{"formula": "Ru2SrBaO6", "sg": "Amm2", "xc": "MACE-MPA-0 (machine-learned potential)", "remark": "without LO-TO splitting", "highest-frequency Γ mode without LO–TO splitting [cm^-1]": 526}
{"formula": "Ti2Pt2SiGe", "sg": "P-4m2", "case": "-1.2% uniaxial strain along [100]", "xc": "r²SCAN", "remark": "without LO-TO splitting", "highest-frequency Γ mode without LO–TO splitting [cm^-1]": 341}
{"formula": "Cd2Mg6S5Se3", "sg": "P3m1", "xc": "PET-OMat-S (machine-learned potential)", "remark": "without LO-TO splitting", "highest-frequency Γ mode without LO–TO splitting [cm^-1]": 378}
{"formula": "HgCdSTe", "sg": "P3m1", "case": "-1.5% biaxial strain in the (0001) plane", "xc": "PBEsol", "remark": "without LO-TO splitting", "highest-frequency Γ mode without LO–TO splitting [cm^-1]": 260}
{"formula": "Bi2Te2Se", "sg": "R-3m", "case": "-4.5% biaxial strain in the (0001) plane, other dimensions held", "experiment": "unstrained Bi2Te2Se (R-3m): highest zone-centre phonon = 157.7 cm⁻¹ (8 K, Raman scattering)", "xc": "GFN1-xTB (tight binding)", "remark": "without LO-TO splitting", "highest-frequency Γ mode without LO–TO splitting [cm^-1]": 199}
{"formula": "Zn3Hg3STe5", "sg": "P3m1", "xc": "MACE-MPA-0+D3(BJ) (machine-learned potential)", "remark": "without LO-TO splitting", "highest-frequency Γ mode without LO–TO splitting [cm^-1]": 258}
{"formula": "AlW7", "sg": "Cmmm", "xc": "MACE-MPA-0 (machine-learned potential)", "remark": "without LO-TO splitting", "highest-frequency Γ mode without LO–TO splitting [cm^-1]": 301}
{"formula": "LiGa3", "sg": "Pm-3m", "xc": "PBEsol+D3(BJ)", "remark": "without LO-TO splitting", "highest-frequency Γ mode without LO–TO splitting [cm^-1]": 344}
{"formula": "Cu2ScGaO4", "sg": "P-3m1", "xc": "PBE", "remark": "without LO-TO splitting", "highest-frequency Γ mode without LO–TO splitting [cm^-1]": 713}
{"formula": "CuAu-ordered GaAs0.5P0.5", "xc": "PBEsol", "remark": "without LO-TO splitting", "highest-frequency Γ mode without LO–TO splitting [cm^-1]": 352}
{"formula": "Fe2CoNi", "sg": "P2/m", "xc": "SevenNet-l3i5 (machine-learned potential)", "remark": "without LO-TO splitting", "highest-frequency Γ mode without LO–TO splitting [cm^-1]": 326}
{"formula": "ZrO2", "sg": "P42/nmc", "case": "+2% uniaxial strain along [001], other dimensions held", "experiment": "unstrained ZrO2 (tetragonal, P42/nmc): highest zone-centre phonon = 648 cm⁻¹ (powder, Raman spectroscopy)", "xc": "CHGNet 0.3.0 (machine-learned potential)", "remark": "without LO-TO splitting", "highest-frequency Γ mode without LO–TO splitting [cm^-1]": 561}
{"formula": "Cd2AuPtGe2", "sg": "R-3m", "xc": "SevenNet-l3i5 (machine-learned potential)", "remark": "without LO-TO splitting", "highest-frequency Γ mode without LO–TO splitting [cm^-1]": 137}
{"formula": "ordered NiIn0.5Al0.5", "sg": "P4/mmm", "xc": "MACE-MPA-0 (machine-learned potential)", "remark": "without LO-TO splitting", "highest-frequency Γ mode without LO–TO splitting [cm^-1]": 260}
{"formula": "MgSc2S4", "sg": "Fd-3m", "xc": "PBEsol", "remark": "without LO-TO splitting", "highest-frequency Γ mode without LO–TO splitting [cm^-1]": 364}
{"formula": "GeBi2Te4", "sg": "I-4m2", "experiment": "GeBi2Te4 (R-3m): highest zone-centre phonon = 159.8 cm⁻¹ (single crystal, 4 K, Raman scattering)", "xc": "GFN1-xTB (tight binding)", "remark": "without LO-TO splitting", "highest-frequency Γ mode without LO–TO splitting [cm^-1]": 148}
{"formula": "TiSnCa2O6", "sg": "P4/mmm", "xc": "PBE", "remark": "without LO-TO splitting", "highest-frequency Γ mode without LO–TO splitting [cm^-1]": 789}
{"formula": "wurtzite AlN", "sg": "P6_3mc", "case": "-1.6% uniaxial strain along [0001]", "experiment": "AlN (F-43m): highest zone-centre phonon = 646 cm⁻¹ (film, infrared spectroscopic ellipsometry)", "xc": "r²SCAN", "remark": "without LO-TO splitting", "highest-frequency Γ mode without LO–TO splitting [cm^-1]": 756}
{"formula": "ZrSi2O6", "sg": "C2/c", "xc": "MACE-MPA-0 (machine-learned potential)", "remark": "without LO-TO splitting", "highest-frequency Γ mode without LO–TO splitting [cm^-1]": 1034}
{"formula": "ordered Ta0.5Nb0.5P", "sg": "Imm2", "xc": "PET-MAD-S 1.6+D3(BJ) (machine-learned potential)", "remark": "without LO-TO splitting", "highest-frequency Γ mode without LO–TO splitting [cm^-1]": 374}
{"formula": "Nb5W", "sg": "P2/m", "xc": "MACE-MPA-0 (machine-learned potential)", "remark": "without LO-TO splitting", "highest-frequency Γ mode without LO–TO splitting [cm^-1]": 200}
{"formula": "Ga3PSb2", "sg": "Imm2", "case": "-1.2% biaxial strain in the (010) plane", "xc": "MACE-MPA-0 (machine-learned potential)", "remark": "without LO-TO splitting", "highest-frequency Γ mode without LO–TO splitting [cm^-1]": 343}
{"formula": "hexagonal CrSi2", "case": "+3% uniaxial strain along [0001]", "experiment": "CrSi2 (P6222): highest zone-centre phonon = 456 cm⁻¹ (the highest Raman-active mode, at 295 K, by Raman spectroscopy, on a single crystal)", "xc": "PBEsol", "remark": "without LO-TO splitting", "highest-frequency Γ mode without LO–TO splitting [cm^-1]": 465}
{"formula": "ScBN2", "sg": "P4/mmm", "xc": "PBEsol", "remark": "without LO-TO splitting", "highest-frequency Γ mode without LO–TO splitting [cm^-1]": 725}